DFT results

| Crystal | Space group | Case | Method | Remark | Result | measured |
|---|---|---|---|---|---|---|
| CInOSc | R-3m, rhombohedral | - | SevenNet-0 (machine-learned potential) | - | atomic volume 14.2 Å³ per atom | - |
| Rb2Mg3SiAs4 | C222 | - | PBEsol | - | atomic volume 26.4 Å³ per atom | - |
| Ga3Al5As4Bi4 | R3m | on the lattice of Ga3Al5As4Sb4 | PBEsol | - | calculated energy gap 0.00 eV | - |
| Ga3Se2Te | Cm, monoclinic | +1% biaxial strain in the (001) plane | rVV10 | - | lowest zone-center optical phonon frequency (negative if imaginary) 46.10 cm⁻¹ | - |
| Pb2S3SeSn2 | R-3m, rhombohedral | -4.5% uniaxial strain along [0001] | LDA | without LO-TO splitting | highest-frequency Γ mode without LO–TO splitting 236 cm⁻¹ | - |
| NaCl-type indium arsenide | - | -1% biaxial strain in the (001) plane | HSE06 | - | calculated energy gap 0.00 eV | unstrained InAs (F-43m): band gap 0.36 eV |
| In2Ga2AsP3 | Pmm2 | - | PBEsol0 | - | calculated minimum direct energy gap 2.096 eV | - |
| Ni2GeSi | Pmn21 | - | MS0 | - | E_f -0.36 eV atom⁻¹ | - |
| CaO3 | Aea2, orthorhombic | +1.5% biaxial strain in the (001) plane | r2SCAN | - | atomic volume 12.2 Å³ per atom | - |
| InPt5 | P-62m, hexagonal | +0.8% biaxial strain in the (0001) plane | HSE06 | - | lowest zone-center optical phonon frequency (negative if imaginary) 52.62 cm⁻¹ | - |
| AlCs2ScTe4 | C2, monoclinic | +3% biaxial strain in the (001) plane, other dimensions held | r2SCAN | - | mean nearest-neighbour (NN) spacing 3.016 Å; shortest Te–neighbor distance in the first coordination shell 2.643 Å; maximum distance from Te to its first-shell neighbors 2.781 Å | - |
| RbK2ReO4 | I-4 | -1.6% biaxial strain in the (001) plane | r2SCAN | - | lowest zone-center optical phonon frequency (negative if imaginary) 72.42 cm⁻¹ | - |
| orthorhombic indium monosulfide | Pnnm, orthorhombic | - | DD-r2SCANH | - | calculated minimum direct energy gap 2.433 eV | smallest direct gap 2.45 eV (single crystal, 290 K, electroreflectance) |
| Cl2HK | R-3m, rhombohedral | - | WC | - | calculated energy gap 5.62 eV | - |
| Ge3N8Si2Sn | Pm, monoclinic | - | r2SCAN | - | mean separation ⟨d⟩ between silicon and its 4 closest neighbors 1.753 Å; mean separation ⟨d⟩ between germanium and its 4 closest neighbors 1.847 Å | - |
| Au2La3Ni2 | C2/m, monoclinic | - | OFR2 | doubtful: it includes the strain energy of another functional's geometry | E_f -0.64 eV atom⁻¹ | - |
| AlGePd5 | P4/mmm, tetragonal | on the lattice of Pd5SnGe | PBEsol | - | basal-plane ρ_e-ph at 300 K 15.50 μΩ·cm; c-axis electron-phonon resistivity at 300 K 12.02 μΩ·cm; electron-phonon coupling constant λ 0.273; electron mean free path at 300 K 11.61 nm | - |
| BaPdZn2 | R-3m | - | HSE06 | - | atomic volume 24.8 Å³ per atom | - |
| B4InPSb4 | I-4, tetragonal | - | HSE06 | - | E_f 0.29 eV atom⁻¹ | - |
| GeMo | Cmcm, orthorhombic | on the lattice of MoSi | PBEsol | - | electron-phonon coupling constant λ 0.322; electron mean free path at 300 K 6.718 nm | - |
| Zn2Hg2Se3Te | P3m1 | - | r2SCAN+rVV10 | - | atomic volume 27.0 Å³ per atom | - |
| CN3NbTi3 | P3m1, trigonal | - | r2SCAN+D3(BJ)-ATM | - | net magnetization 0.29 μB per atom | - |
| PtW | Pmma, orthorhombic | - | r2SCAN+SOC | - | E_f -0.22 eV atom⁻¹ | - |
| Al3AsP2 | Imm2, orthorhombic | - | PBEsol | - | lowest zone-center optical phonon frequency (negative if imaginary) 105.6 cm⁻¹; average κ_L at 300 K 40.62 W/m-K; average κ_L at 300 K (isotopically pure) 40.62 W/m-K; relative permittivity ε_r (electronic contribution, averaged over directions) 8.732; zero-frequency electronic refractive index (directional average) 2.955 | - |
| aluminum thiophosphate (AlPS4) | I-4, tetragonal | -3% biaxial strain in the (001) plane | HSE06 | - | calculated energy gap 3.47 eV | - |
| HfNb2O4 | I41/amd | on the lattice of HfV2O4 | PBEsol+DMFT | - | largest lasting magnetic moment of any d shell in the paramagnetic regime 0.122 μB; highest instantaneous on-site magnetic moment of the d electrons 1.555 μB; ratio of the quasiparticle effective mass to the band mass 1.161 | - |
| As4BeCdSn2 | I-4, tetragonal | - | LDA | - | E_f -0.11 eV atom⁻¹ | - |
| magnesium oxide (MgO) | Fm-3m, cubic | +1.5% uniaxial strain along [111] | PBEsol on HSE06 bands+SOC | - | orientation-averaged electron mobility at 300 K 312.8 cm²/Vs; electron mobility μ_e in the loading direction at T = 300 K 316.4 cm²/Vs; average electron mobility perpendicular to the stress at 300 K 311.1 cm²/Vs | unstrained MgO (Fm-3m): electron mobility 10 cm²/(V s) |
| LuO4Sb | P2/c, monoclinic | - | MGGAC | - | electron band mass 0.41 m₀ | - |
| Zr4Se3S5 | Cm | - | rVV10 | - | bulk modulus K 37 GPa | - |
| Ge5Sn3 | Cm, monoclinic | +1% biaxial strain in the (001) plane | r2SCAN | - | density of states within about 0.2 eV of the Fermi energy 0.043 states/eV per atom; energy relative to the unstrained structure 1.941 meV atom⁻¹; average in-plane stress (tensile positive) 1.118 GPa | - |
| CoCs2FS2 | P-3m1, trigonal | +0.75% uniaxial strain along [0001] | PET-OMAD-S (machine-learned potential) | - | atomic volume 21.1 Å³ per atom | - |